Task: estimate the DFT-r2SCAN result for Nb3MnC (P4/nmm, No. 129).
Answer: largest atomic moment 3.40 μB, magnetisation 0.00 T, size of the spin polarisation at Fermi level 0.00 % and lead of parallel spins over the best other order -52 meV per magnetic atom

Q: What does r2SCANh give for NiFeHTeO6 (P21)?
A: The largest atomic moment is 3.97 μB, the magnetisation is 0.00 T and the lead of parallel spins over the best other order is -48 meV per magnetic atom.

Q: What does DFT-r2SCAN give for Mn2NF (I4_1/amd, No. 141)?
A: The largest atomic moment is 3.85 μB, the magnetisation is 0.00 T and the lead of parallel spins over the best other order is -386 meV per magnetic atom.

Q: What does r2SCAN+rVV10 give for BiNiO2F (Cc, No. 9)?
A: The largest atomic moment is 1.60 μB, the magnetisation is 0.00 T and the lead of parallel spins over the best other order is -99 meV per magnetic atom.

Task: estimate the DFT-r2SCAN result for Ta2MoN5 (P321, No. 150) (remark: the magnetic order is undecided).
Answer: largest atomic moment 0.12 μB, magnetisation 0.05 T and size of the spin polarisation at Fermi level 1 %

Task: estimate the r2SCAN+rVV10 result for Gd2SnO4 (C2/c, No. 15) (remark: the magnetic order is undecided).
Answer: largest atomic moment 6.84 μB, magnetisation 0.00 T and lead of parallel spins over the best other order -4 meV per magnetic atom

Q: What does DFT-r2SCAN give for Ni7B (C2/m) (remark: the magnetic order is undecided)?
A: The largest atomic moment is 0.83 μB, the magnetisation is 0.45 T, the size of the spin polarisation at Fermi level is 54 % and the lead of parallel spins over the best other order is 0.0 meV per magnetic atom.

Task: estimate the DFT-r2SCAN result for K4FeTe3 (P-6m2).
Answer: largest atomic moment 3.31 μB, magnetisation 0.00 T and lead of parallel spins over the best other order -13 meV per magnetic atom

Task: estimate the DFT-r2SCAN result for Fe2Rh3Si (P-3m1, No. 164).
Answer: largest atomic moment 3.31 μB, magnetisation 1.22 T, size of the spin polarisation at Fermi level 63 % and lead of parallel spins over the best other order 21 meV per magnetic atom

Task: estimate the r2SCAN+U result for FeTaO4 (I4_1md, No. 109).
Answer: largest atomic moment 4.00 μB, magnetisation 0.00 T and lead of parallel spins over the best other order -86 meV per magnetic atom
Experiment gives FeTaO4 (P42/mnm) an ordered moment of 2.96 μB (for Fe, 77 K).

Task: estimate the DFT-r2SCAN result for Cr2ZnGe (I4/mmm, No. 139).
Answer: largest atomic moment 3.05 μB, magnetisation 0.00 T and size of the spin polarisation at Fermi level 0.00 %

Task: estimate the DFT-r2SCAN result for MoNi4P (Pnma).
Answer: largest atomic moment 0.55 μB, magnetisation 0.17 T, size of the spin polarisation at Fermi level 4 % and lead of parallel spins over the best other order 4 meV per magnetic atom

Q: What does r2SCAN+U give for MnScTiO5 (Pbca)?
A: The largest atomic moment is 3.31 μB, the magnetisation is 0.48 T and the lead of parallel spins over the best other order is 1 meV per magnetic atom.

Task: estimate the DFT-r2SCAN result for ThCrSiN (P4/nmm, No. 129) (remark: the magnetic order is undecided).
Answer: largest atomic moment 2.95 μB, magnetisation 0.47 T, size of the spin polarisation at Fermi level 100 % and lead of parallel spins over the best other order 0.0 meV per magnetic atom

Task: estimate the DFT-r2SCAN result for BaMnSc2S5 (Pbam).
Answer: largest atomic moment 4.22 μB, magnetisation 0.00 T and lead of parallel spins over the best other order -52.9 meV per magnetic atom

Q: What does DFT-r2SCAN give for Ti2(CN2)3 (R-3c) (remark: the magnetic order is undecided)?
A: The largest atomic moment is 0.67 μB, the magnetisation is 0.18 T, the size of the spin polarisation at Fermi level is 100 % and the lead of parallel spins over the best other order is 0.0 meV per magnetic atom.

Q: What does DFT-r2SCAN give for Nb6NiCu (Pm-3, No. 200) (remark: the magnetic order is undecided)?
A: The largest atomic moment is 0.18 μB, the magnetisation is 0.06 T and the size of the spin polarisation at Fermi level is 26 %.

Q: What does DFT-r2SCAN give for SrCuAsF7 (P-1) (remark: the magnetic order is undecided)?
A: The largest atomic moment is 0.76 μB, the magnetisation is 0.08 T and the lead of parallel spins over the best other order is 0.0 meV per magnetic atom.

Q: What does DFT-r2SCAN give for ThTi6N2 (P21212)?
A: The largest atomic moment is 0.52 μB, the magnetisation is 0.00 T, the size of the spin polarisation at Fermi level is 0.00 % and the lead of parallel spins over the best other order is -5 meV per magnetic atom.

Task: estimate the r2SCAN+U result for CuB2O4 (C2/c, No. 15).
Answer: largest atomic moment 0.74 μB, magnetisation 0.00 T and lead of parallel spins over the best other order -9 meV per magnetic atom

Task: estimate the r2SCAN+U result for Fe2IrO6 (P-31m, No. 162).
Answer: largest atomic moment 3.87 μB, magnetisation 0.92 T, size of the spin polarisation at Fermi level 10 % and lead of parallel spins over the best other order 49 meV per magnetic atom

Q: What does DFT-r2SCAN give for LiMnSe2 (P-31m, No. 162)?
A: The largest atomic moment is 4.22 μB, the magnetisation is 0.64 T, the size of the spin polarisation at Fermi level is 100 % and the lead of parallel spins over the best other order is 75 meV per magnetic atom.

Q: What does DFT-r2SCAN give for FeScGaAlN4 (I4/mmm, No. 139)?
A: The largest atomic moment is 3.62 μB, the magnetisation is 0.00 T and the lead of parallel spins over the best other order is -110 meV per magnetic atom.

Q: What does r2SCAN+U give for Li2CrVO4 (P4122)?
A: The largest atomic moment is 2.39 μB, the magnetisation is 0.17 T and the lead of parallel spins over the best other order is -53 meV per magnetic atom.

Task: estimate the DFT-r2SCAN result for MnZn2 (Fd-3m, No. 227).
Answer: largest atomic moment 4.08 μB, magnetisation 0.00 T, size of the spin polarisation at Fermi level 0.00 % and lead of parallel spins over the best other order -71 meV per magnetic atom

Task: estimate the r2SCAN+U result for Cu5FeRh6O13 (P-6m2, No. 187) (remark: the magnetic order is undecided).
Answer: largest atomic moment 3.62 μB and magnetisation 0.00 T

Task: estimate the DFT-PBEsol result for Fe7Al8 (C222_1, No. 20).
Answer: largest atomic moment 2.09 μB, magnetisation 0.74 T, size of the spin polarisation at Fermi level 33 % and lead of parallel spins over the best other order 12 meV per magnetic atom

Q: What does DFT-r2SCAN give for AgCuPdO2 (P2, No. 3)?
A: The largest atomic moment is 0.58 μB, the magnetisation is 0.00 T and the size of the spin polarisation at Fermi level is 0.00 %.

Q: What does DFT-r2SCAN give for Nb2Mn (P4_2/mnm, No. 136)?
A: The largest atomic moment is 3.18 μB, the magnetisation is 0.12 T, the size of the spin polarisation at Fermi level is 22 % and the lead of parallel spins over the best other order is -56 meV per magnetic atom.

Q: What does r2SCAN+rVV10 give for η-Mn3N2 (I4/mmm)?
A: The largest atomic moment is 3.36 μB, the magnetisation is 0.00 T, the size of the spin polarisation at Fermi level is 0.00 % and the lead of parallel spins over the best other order is -257.9 meV per magnetic atom.
Experimentally, it has an ordered moment of 3.4 μB (for Mn, 11 K, neutron powder diffraction).

Q: What does DFT-r2SCAN give for SrBiMn2ScO3 (I4mm, No. 107)?
A: The largest atomic moment is 3.99 μB, the magnetisation is 0.00 T and the lead of parallel spins over the best other order is -150 meV per magnetic atom.

Q: What does r2SCAN+U give for NiIn2GeO6 (P1, No. 1) (remark: the magnetic order is undecided)?
A: The largest atomic moment is 1.71 μB, the magnetisation is 0.10 T and the lead of parallel spins over the best other order is -2 meV per magnetic atom.